First-principles data

Within mBEEF, Sn4AuPd (P4/mmm, No. 123) is found to have an average volume per atom of 23.4 A^3/atom.
Within DFT (PBEsol), CdCaOS (P63mc, No. 186) is found to have a bulk modulus B of 71 GPa.
ordered In0.4Al0.6P0.2As0.8 (I-4m2, No. 119) was studied in DFT (r2SCAN), where its lowest Γ-point phonon frequency excluding acoustic modes (imaginary reported as negative) equals 50.74 cm-1, its ε∞ (isotropic average) equals 9.259 and its static refractive index n(0) averaged over directions equals 3.043.
AgRhMo (Imm2, No. 44) was studied in PET-OMat-S (machine-learned potential), where its lowest Γ-point phonon frequency excluding acoustic modes (imaginary reported as negative) equals 128.3 cm-1.
alpha-Si3N4 (+1.5% equibiaxial strain in (11-20)) was studied in DFT (PBEsol), where its average volume per atom equals 10.7 A^3/atom. As measured, unstrained Si3N4 (P31c) has a volume of 10.49 Å³/atom (diffraction).
Within rVV10, Sn3HfS3Se5 (P3m1, No. 156) (uniaxial strain ε = +1.5% along [11-20]) is found to have a calculated band gap of 0.38 eV.
MoTi (Cmme, No. 67) was studied in DFT (r2SCAN), where its a equals 3.143 Å, its unit-cell parameter b equals 4.627 Å, its c equals 8.945 Å, its mass per unit volume equals 7.344 g/cm3 and its mean nearest-neighbour (NN) spacing equals 2.667 Å.
Within DFT (PBEsol), Co2LaGeP (I4mm, No. 107) is found to have an unscreened plasma frequency along c of 4.791 eV, a ρ × λ (directional average) of 14.18 10⁻¹⁶ Ω m², a product of resistivity and electron mean free path in the ab plane of 18.33 10⁻¹⁶ Ω m², a ρλ product along [001] of 9.755 10⁻¹⁶ Ω m², a Poisson's ratio (Voigt–Reuss–Hill average) of 0.262 and a polycrystalline longitudinal elastic wave velocity vl of 5.361 km/s.
ordered ScTa0.5Nb0.5Ge (P-4m2, No. 115) was studied in DFT (r2SCAN) (remark: without LO-TO splitting), where its highest Γ-point phonon frequency equals 250 cm-1.
Within hybrid DFT (HSE06), Si2Ge3C (Imm2, No. 44) (ε_biax = +1% in the (001) plane, all other strains zero) (remark: doubtful) is found to have a calculated Eg (direct) of 0.598 eV.
ZnK2O2 (I4/mmm, No. 139) was studied in SevenNet-0 (machine-learned potential), where its formation enthalpy equals -1.33 eV atom⁻¹.
Within GLLB-SC, ordered Ga0.25Al0.75As (P-43m, No. 215) is found to have a calculated band gap of 1.90 eV. In experiments on Ga0.25Al0.75As (alloy, F-43m), the band gap is 2.0 eV (300 K, indirect, Schottky barrier photoresponse).